YSbV2O8 [I-4m2] | DD-r2SCANH+SOC | calculated smallest direct gap 3.965 eV
NaNCO [R3m] | HSE06@PBE | calculated smallest direct gap 6.132 eV
Mg2Cd4TeSSe4 [C2/m], (001)-plane biaxial strain: -2.25%, cell clamped out of plane | HSE06 | calculated smallest direct gap 0.449 eV | energy relative to the unstrained cell 11.48 meV/atom | mean in-plane stress, positive in tension -3.804 GPa
NiAs2 [C2/c] | r2SCAN | calculated smallest direct gap 0.699 eV [measured: NiAs2 (β, rammelsbergite, marcasite type, Pnnm): band gap 0.05 eV (ceramic, thermal gap, approximate, from data at 400-500 K, resistivity vs temperature)]
KNa2PO3S [Cm], (001)-plane biaxial strain: -1.5%, cell clamped out of plane | HSE06 | calculated smallest direct gap 5.849 eV
zircon-type LuVO4, pressure: 6 GPa | PBE0+SOC | calculated smallest direct gap 5.292 eV [measured: LuVO4 (I41/amd) at ambient pressure: band gap 3.87 eV (luminescence excitation spectra)]
AgGaGeSe4 [I-4], +2.4% [100] uniaxial strain | vdW-DF-C09 | calculated smallest direct gap 0.877 eV [measured: unstrained Ag0.5Ga0.5Ge0.5Se2 (alloy, I-42d): band gap 1.86 eV]
ZnV2O6 [Amm2] | HSE06 | calculated smallest direct gap 3.426 eV [measured: ZnV2O6 (C2/m): smallest direct gap 2.6 eV (powder, diffuse reflectance)]